First-principles data

## AlCrF6 (space group No. 123), 120° spiral spin structure
DFT-PBEsol results
computed E_gap: 1.52 eV

## GaAuSTe (space group No. 156), keeping the InGaSTe lattice
HSE06+D3(BJ) results
computed E_gap: 0.00 eV

## C8H10 (space group No. 14)
HSE06+D3 results
computed E_gap: 5.36 eV

## CdZn7S6Se2 (space group P3m1)
DFT-HSE06 results
computed E_gap: 2.51 eV

## PbPtTi (space group No. 216)
SCAN results
computed E_gap: 0.97 eV

## Ga5MgPt4 (space group No. 8), +2% [001] uniaxial strain
HSEsol results
computed E_gap: 0.00 eV

## BiAg3Rb2CsSb (space group No. 160)
DFT-HSE06 results
computed E_gap: 1.72 eV

## AlB2N2Sb (space group No. 156)
DFT-HSE06 results
computed E_gap: 0.00 eV

## C16H24Br4CuN2 (space group C2)
TPSSh results
computed E_gap: 1.64 eV

## WGe2 (space group I4/mmm), -1.2% biaxial strain in the (110) plane
MS-PBEl results
computed E_gap: 0.00 eV

## Fe4Ga3Ge (space group P4/mmm)
PBEsol+SOC results
computed E_gap: 0.00 eV

## ordered InP0.4As0.6 (space group No. 119), biaxial ε∥ = -0.8%, (110) plane
DFT-HSE06 results
computed E_gap: 0.79 eV
experimental value: InP0.4As0.6 (alloy, F-43m): band gap 0.79 eV (film, 77 K, photoluminescence)